DFT results

We ran r2SCAN on an orthorhombic ScNiB3(010) slab [Cmcm] (remark: on (010), S nearest to Ni, H to B) and found that its H2S dissociation barrier relative to the adsorbed molecule at the r2SCAN level is 0.34 eV and its r²SCAN transition state energy for dissociative chemisorption of H2S is -0.47 eV.

We ran HSE06 on monoclinic Hg2CdSe3 [Cc] and found that its calculated minimum vertical gap between the valence and conduction bands is 0.37 eV.

When orthorhombic RbLiHfS3 [Cmcm] is calculated with r2SCAN, the enthalpy of formation is -1.73 eV per atom.

When Pb5Ti4O13 [C2] is calculated with r²SCAN+rVV10, the magnetic moment per atom is 0.00 μB/atom.

When monoclinic ZnSnSbP [Cc] is calculated with the study of doping limits (r²SCAN+rVV10, against HSE06's band edges), the E_CBM − E_pin for n-type doping is 0.27 eV and the EF − EV at the p-type doping limit is -0.31 eV.

When a hexagonal BaPtAu4(20-21) slab [P-6m2] is calculated with r2SCAN, the specific surface energy is 0.89 J/m^2.

When orthorhombic Gd2Si2O7 [Pnma] is calculated with an estimate of Ce³⁺'s light (PBEsol ΔSCF and a learned potential's force constants), the estimated Stokes shift of the Ce³⁺ emission is 0.24 eV and the predicted full width at half maximum of each of the two Ce³⁺ emission sub-bands at 300 K is 204 meV.

When triclinic La12PuW5O36 [P-1] is calculated with r2SCAN, the volume per atom is 15.7 A^3/atom.

We ran RPBE on a monoclinic Ni5Ge3(30-1) slab [C2/c] and found that its H adsorption energy (RPBE) is -0.52 eV, its S adsorption energy (RPBE) is -1.10 eV and its RPBE adsorption energy difference E_ads(H) − E_ads(S) is 0.58 eV.

We ran r2SCAN on ScPt5Ga2 [Pbam] and found that its magnetic moment per atom is 0.00 μB/atom.

We ran r²SCAN+rVV10 on rhombohedral BaMgSbCl [R-3m] and found that its magnetic moment per atom is 0.00 μB/atom.

When monoclinic BeSi4O9 [C2] is calculated with HSE06, the calculated Eg is 7.65 eV.

When the (10-10) surface of AuScHf2N2 [P63/mmc] is calculated with LDA, the specific surface energy is 1.82 J/m^2.

We ran r2SCAN on monoclinic Zn2GaPN4 [P21] and found that its mass density is 5.60 g/cm^3, its formation energy ΔEcp relative to the most competing phases is 11 meV per atom and its E_coh is 4.14 eV per atom.

We ran HSE06 on ZnZrSn5O13 [C2/m] and found that its calculated minimum vertical gap between the valence and conduction bands is 3.03 eV, its calculated electronic band gap Eg with SOC included is 3.03 eV, its mass density is 6.34 g/cm^3 and its formation energy ΔEcp relative to the most competing phases is 51 meV per atom.

When orthorhombic ThTe2 [Pnma] is calculated with r2SCAN, the volume per atom is 32.0 A^3/atom.

When orthorhombic Ta3Si [Cmcm] is calculated with r2SCAN, the enthalpy of formation is -0.44 eV per atom. In experiments on Ta3Si (P42/n), the formation enthalpy is -154 kJ/mol (298 K).

We ran r2SCAN on monoclinic Ta3NbGeC3S [C2/m] and found that its mass density is 10.68 g/cm^3, its formation energy ΔEcp relative to the most competing phases is 137 meV per atom, its E_coh is 7.24 eV per atom and its D(EF) is 0.33 per eV per atom.

We ran r2SCAN on Zr2Fe3Al [R-3m] and found that its maximum local moment m_max is 2.42 Bohr magnetons, its magnetic polarization J is 0.00 T, its spin polarization ratio at the Fermi energy (absolute value) is 0.00 % and its ferromagnetic stabilization energy relative to the lowest competing magnetic order is -10 meV per magnetic atom.

We ran r²SCAN+rVV10 on an orthorhombic Li2Ca9Sn3O4(010) slab [Cmmm] and found that its WF is 1.83 eV.

When Hf16Ni31HgAl16 [I-4m2] is calculated with r2SCAN, the lowest Γ-point optical vibrational wavenumber is 40 cm^-1 and the highest Γ-point phonon frequency without LO–TO splitting is 318 cm^-1.

When a neutral missing magnesium atom (V(Mg)) in orthorhombic Mg2RhB6 [Pbam] is calculated with r2SCAN, the M_tot(with vacancy) − M_tot(pristine) is 0.00 Bohr magnetons.

We ran r²SCAN+rVV10 on rhombohedral La2BiSe [R-3m] and found that its mass density is 7.32 g/cm^3, its E_coh is 5.19 eV per atom and its D(EF) is 0.481 per eV per atom.

When CsAgHfSe3 [P21/m] (elements: metals) is calculated with r²SCAN+rVV10, the minimum site-exchange energy of two unlike atoms is 1.56 eV.